First-principles data

## SnZrBa2O6 (Fm-3m), [001]–[110] shear strain: +2.4%
GGA-PBEsol results
average high-frequency dielectric constant: 4.684
long-wavelength refractive index n∞ averaged over polarisation directions: 2.164

## Zn2MgCdSe4 (P-42m), +0.8% (110) biaxial strain
GGA-PBE results
remark: doubtful
average high-frequency dielectric constant: 6.705
long-wavelength refractive index n∞ averaged over polarisation directions: 2.589

## Cd2BaP2 (P-3m1), -2.4% (0001) biaxial strain
GGA-PBE results
remark: doubtful
average high-frequency dielectric constant: 12.01
long-wavelength refractive index n∞ averaged over polarisation directions: 3.465

## rutile germanium dioxide, +3% (001) biaxial strain, out-of-plane dimension fixed
GGA-PBE results
remark: doubtful
average high-frequency dielectric constant: 4.904
long-wavelength refractive index n∞ averaged over polarisation directions: 2.214
expt.: unstrained GeO2 (P42/mnm): electronic permittivity 4.4 (along c); unstrained GeO2 (crystalline, 6-coordinated Ge, P42/mnm): refractive index 2.016 (at 589 nm, mean over crystal directions if anisotropic)

## K2NaCl3 (P-3m1), -2.4% biaxial strain in the (0001) plane
GGA-PBEsol results
average high-frequency dielectric constant: 2.431
long-wavelength refractive index n∞ averaged over polarisation directions: 1.559
birefringence (ne − no): 0.010

## TaScBa2O6 (P4/mmm), -2.4% (001) biaxial strain
GGA-PBE results
remark: doubtful
average high-frequency dielectric constant: 5.058
long-wavelength refractive index n∞ averaged over polarisation directions: 2.249

## CsCl-type rubidium chloride
GGA-PBE results
average high-frequency dielectric constant: 2.698
expt.: RbCl (NaCl type, Fm-3m): electronic permittivity 2.2 (infrared reflectivity oscillator fit)

## CuNaO (Cmme), using the AgCuO cell parameters
GGA-PBE results
average high-frequency dielectric constant: 4.356

## Sn2ZrS6 (P-3m1), on the lattice of Sn2PtS6
PBE+D3(BJ) results
remark: doubtful
average high-frequency dielectric constant: 9.843
long-wavelength refractive index n∞ averaged over polarisation directions: 3.137

## InScY2N4 (I-4m2), +4.5% (001) biaxial strain, out-of-plane dimension fixed
GGA-PBE results
remark: doubtful
average high-frequency dielectric constant: 10.43

## wurtzite cadmium sulfide
DFT-LDA results
remark: doubtful
average high-frequency dielectric constant: 6.737
expt.: electronic permittivity 5.27 (298 K)

## PbSi5N8 (R-3m), +1.5% (0001) biaxial strain
GGA-PBEsol results
remark: doubtful
average high-frequency dielectric constant: 6.435